Computed values

crystal; space group; system; functional; remark; result; measured
ordered Ga0.5Al0.5Sb; P2_1/m; -; LDA; -; average volume per atom 28 Å³/atom; -
lithium platinate; C2/m; at 15 GPa; r2SCAN; -; "a-axis lattice constant 5.057 Å; length of lattice vector b 8.747 Å; lattice parameter c 4.840 Å; calculated density 8.500 g/cc; mean nearest-neighbour distance 2.008 Å; shortest center-to-vertex distance in the O coordination polyhedron 1.999 Å"; Li2PtO3 (C2/m): a = 5.184 Å (on the paper's own axes)
zinc bismuth chloride (ZnBiCl); Cmcm; -; HSE06+D3(BJ); -; computed VBM–CBM gap 0.5 eV; -
C54 titanium digermanide; -; -; r2SCAN; without LO-TO splitting; highest phonon wavenumber at q = 0 (without LO–TO splitting) 308 cm^-1; -
Mn-Co-Pb compound Mn3Co4Pb; I4/mmm; -; LDA; -; magnetic moment per atom 1.6 μB per atom; -
lithium yttrium telluride (LiYTe2); P4/mmm; -; PBEsol; -; ΔHf -1.2 eV per atom; -
Ruddlesden-Popper Ba2PbO4; I4/mmm; -; PBEsol; -; average volume per atom 17 Å³/atom; volume = 17.53 Å³/atom (diffraction)
ordered HfIn0.5Ga0.5; P4/mmm; -; WC; doubtful; avg. Fermi velocity vF 4.270 10⁵ m/s; -
AlBN2; Pmc2_1; -3.6% biaxial strain in the (100) plane; r2SCAN; -; "lowest ω_opt(Γ) (< 0 if imaginary) 266.6 cm^-1; κl,avg (300 K) 47.15 W/m-K; directionally averaged lattice thermal conductivity at 300 K without isotope scattering 47.72 W/m-K"; -
V-Mo-W compound VMo2W3; P4/mmm; on the lattice of VNb2W3; HSE06; -; computed VBM–CBM gap 0.0 eV; -
LaHS2; P2_1/m; -3% uniaxial strain along [100]; PET-MAD-S 1.6 (machine-learned potential); -; average volume per atom 22 Å³/atom; -
V-Ni-Cd compound VNi6Cd; P4/mmm; -; PET-OMat-S (machine-learned potential); -; "G_Hill 76.96 GPa; Hill Young's modulus EH 201.3 GPa; C11 244.5 GPa; C12 145.9 GPa; C13 138.2 GPa; C33 238.9 GPa"; -
zinc metagermanate; Amm2; +0.8% uniaxial strain along [010]; r2SCANh; -; computed VBM–CBM gap 3.0 eV; -
lanthanum gold telluride (LaAuTe2); Pnnm; -; PBEsol; -; average volume per atom 33 Å³/atom; -
ordered Rb0.6Na0.4I; Immm; -; PET-OMat-S (machine-learned potential); -; Debye temperature from elastic constants 109.2 K; -
Zr-V-Zn compound Zr2VZn; P4/mmm; on the lattice of Ti2VZn; HISS+SOC; -; "density of states within about 0.2 eV of the Fermi energy 0.774 states/eV per atom; avg. Fermi velocity vF 3.896 10⁵ m/s"; -
hafnium vanadium gallium carbide (HfV3Ga2C2); P3m1; -; vdW-DF-cx; -; density of states within about 0.2 eV of the Fermi energy 0.524 states/eV per atom; -
zinc nickel oxide (Zn5NiO6); C2/m; -; rigid-ion Morse (force field); -; lowest ω_opt(Γ) (< 0 if imaginary) 157.2 cm^-1; -
Ir-Rh compound Ir7Rh; Fm-3m; -; PET-OMat-S (machine-learned potential); -; "longitudinal acoustic velocity (polycrystalline average) 5.346 km/s; transverse elastic wave velocity in the polycrystal 3.127 km/s; Debye temperature from elastic constants 423.9 K"; -
ordered Mg0.75Zn0.25S0.75Te0.25; Pm; -; rMS-RPBEl; doubtful: the cell isn't fully relaxed; electron effective mass m* 0.24 m_e; -
Y-Lu-Ga compound Y3LuGa4; Cm; -; PBEsol; -; "transverse elastic wave velocity in the polycrystal 2.653 km/s; Debye temperature from elastic constants 309.3 K"; -
Ga3P2N; P3m1; -; HISS+SOC; -; computed VBM–CBM gap 0.3 eV; -
ordered AlSe0.5S0.5; R3m; -; PBEsol; -; ΔHf -0.5 eV per atom; -
Ga2SbS4; I4/m; +2.4% biaxial strain in the (001) plane, other dimensions held; r2SCAN; -; lowest ω_opt(Γ) (< 0 if imaginary) -46.49 cm^-1; -
vanadium disulfide; R3m; -1.2% uniaxial strain along [1-100]; r2SCAN+rVV10; -; magnetic moment per atom 0.3 μB per atom; -
Ca-Pt-Ga-Al compound CaPtGaAl2; I4mm; -; r2SCAN; -; "a-axis lattice constant 4.167 Å; lattice parameter c 11.04 Å; calculated density 6.221 g/cc; mean nearest-neighbour distance 2.630 Å"; -
CdI2-type germanium ditelluride; -; -; rVV10; without LO-TO splitting; highest phonon wavenumber at q = 0 (without LO–TO splitting) 140 cm^-1; -
orthorhombic lanthanum tantalate; -; +1.5% biaxial strain in the (100) plane; HSE06; -; average volume per atom 14 Å³/atom; unstrained LaTaO4 (Cmc21): volume = 13.70 Å³/atom (diffraction)
ordered Ga0.4Al0.6N; R3m; -; HSE06; -; computed VBM–CBM gap 4.2 eV; Ga0.4Al0.6N (alloy, P63mc): band gap = 5.0 eV (film, 10 K, band-edge photoluminescence peak)
manganese copper nitride; P-4m2; -; HSE06; -; ΔHf -0.2 eV per atom; -
ordered In0.5Al0.5P0.5As0.5; Pmm2; -; HSE06; -; ΔHf -0.5 eV per atom; -
lanthanum gold antimonide (LaAuSb2); P4/nmm; on the lattice of LaCoSb2; mBEEF; -; density of states within about 0.2 eV of the Fermi energy 0.339 states/eV per atom; -